Ge2Se3 (P21/c) by r2SCAN+rVV10 => magnetization M 0.00 μ_B/atom
holmium gallium garnet (Ho3Ga5O12) (Ia-3d) by r2SCAN (remark: 4f moments left out) => magnetization M 0.00 μ_B/atom
MnNi2 (Cmmm) by r2SCAN (remark: the magnetic order is undecided) => magnetization M 1.63 μ_B/atom
CrNi4 (I4/m) by r2SCAN => magnetization M 0.00 μ_B/atom
marcasite-type nickel diantimonide by r2SCAN => magnetization M 0.00 μ_B/atom
TaAu4 (I4/mmm) by PBEsol => magnetization M 0.00 μ_B/atom
Ag2NiO2 (C2/m) by r2SCAN (remark: the magnetic order is undecided) => magnetization M 0.00 μ_B/atom
chalcopyrite copper indium sulfide by r2SCAN+rVV10 => magnetization M 0.00 μ_B/atom
LaTiGe (P4/nmm) by PBEsol (remark: the magnetic order is undecided) => magnetization M 0.06 μ_B/atom
CdSc2O4 (Fd-3m) by r2SCAN => magnetization M 0.00 μ_B/atom
Fe3Al4 (I4/mmm) by r2SCAN (remark: the magnetic order is undecided) => magnetization M 0.60 μ_B/atom
NbCoB2 (Pnma) by r2SCAN => magnetization M 0.00 μ_B/atom
Sc2S3 (R-3c) by r2SCAN => magnetization M 0.00 μ_B/atom
stannite copper manganese tin sulfide (I-42m) by r2SCAN+U => magnetization M 0.00 μ_B/atom; vs observed: saturation moment per atom = 0.5875 μB (in a saturating field, 1.4 K, vibrating-sample magnetometry)
pyrophanite (manganese titanate) by r2SCAN+U => magnetization M 0.00 μ_B/atom
NaRhPb2 (Cmcm) by revTPSS => magnetization M 0.00 μ_B/atom
MnCo2Al4 (R-3m) by r2SCAN => magnetization M 0.00 μ_B/atom
chalcopyrite LiInTe2 (I-42d) by HSE06 => magnetization M 0.00 μ_B/atom
HfPS (Immm) by HSE06 => magnetization M 0.00 μ_B/atom
ScSbS4 (P-1) by r2SCAN+rVV10 => magnetization M 0.00 μ_B/atom
Sc2AsSe (P63/mmc) by r2SCAN+rVV10 => magnetization M 0.00 μ_B/atom
LaMoN3 (C2/c) by HSE06 => magnetization M 0.00 μ_B/atom
Cr5Ga (P-3m1) by r2SCAN => magnetization M 0.50 μ_B/atom
Zr3Pd4Bi4 (P-43m) by r2SCAN => magnetization M 0.00 μ_B/atom